First-principles data

## HgTl2Te4 (I-4), on the lattice of HgIn2Te4
LAK results
calculated band gap E_g: 0.22 eV

## WMoS4 (P-6m2), -1.2% biaxial strain in the (0001) plane
DFT-r2SCAN results
average electron effective mass: 0.51 m_0

## rock-salt RbI (Fm-3m), at 4.5 GPa
rSCAN results
volume per atom: 40.2 Å³/atom
observed: RbI (Fm-3m) at ambient pressure: volume 49.21 Å³/atom (diffraction)

## GeSb2S4 (R3m), +0.5% uniaxial strain along [0001]
PW91 results
remark: doubtful: the gap is so narrow that the bands may be crossed or inverted
calculated direct gap E_g,dir: 0.191 eV

## PdTe2, 2D form
DFT-r2SCAN results
ionisation energy: 5.34 eV

## NaAgCl2 (P-3m1), -2.25% biaxial strain in the (0001) plane, other dimensions held
DFT-PBE results
average electron effective mass: 0.40 m_0

## Sr3PbF8 (Pm-3m), on the lattice of Ca3PbF8
DFT-PBE results
total (electronic + ionic) dielectric constant: 7.6

## GaSbTe3 (Cc)
PET-OMAD-S (machine-learned potential) results
volume per atom: 32.3 Å³/atom

## LaScTa2O8 (Cm), +2% uniaxial strain along [100]
DFT-PBEsol results
remark: doubtful
direction-averaged hole mass m_h (harmonic mean): 5.162 m_0

## V3O4 (Fd-3m), +1.2% biaxial strain in the (001) plane
MS2 results
remark: doubtful: the cell isn't fully relaxed
density of electronic states g(E) within roughly 0.4 eV on either side of the Fermi level: 0.329 states/eV per atom
near-E_F spin polarization: 97.63 %
maximum site-projected spin moment: 2.220 μ_B
strain energy E_s: -11.50 meV per atom
average in-plane normal stress (+ tensile, − compressive): -0.470 GPa

## Ge3TiO8 (C2/m), on the lattice of Ge3SiO8
DFT (LDA) results
calculated direct gap E_g,dir: 2.028 eV

## Co2Ag2In3Al3 (Pm)
PET-OMat-S (machine-learned potential) results
formation energy: -0.12 eV atom⁻¹

## Hf2Zr4Ni3Pt3Ge6 (P-4m2), +2.25% shear strain between [100] and [001]
PBE+SOC results
remark: doubtful: it includes the strain energy of another functional's geometry
strain energy E_s: 2.405 meV per atom

## HfZrW2P4 (Pmm2), -2.25% biaxial strain in the (010) plane
DFT-r2SCAN results
strain energy E_s: 17.80 meV per atom
average in-plane normal stress (+ tensile, − compressive): -7.911 GPa

## B2 YZn
DFT-r2SCAN results
Fermi velocity averaged over the Fermi surface: 3.899 10⁵ m/s

## Sr2HfPbO6 (Fm-3m)
DFT-PBE results
average electron effective mass: 0.31 m_0